Q: What does SevenNet-0 (machine-learned potential) give for BaPbZr2O6 (space group Pmm2) (+0.5% uniaxial strain along [010])?
A: The strain energy Es is 0.246 meV atom⁻¹ and the uniaxial stress (tension positive) is 0.985 GPa.

Task: estimate the rev-vdW-DF2 result for 2H-WSe2 (space group P63/mmc) (at 6 GPa).
Answer: computed direct band gap 1.636 eV
In the lab, WSe2 (P63/mmc) shows a smallest direct gap of 1.69 eV (as the energy of the A exciton, extrapolated to 0 K, by reflectance contrast spectroscopy, on a flake 20 nm thick).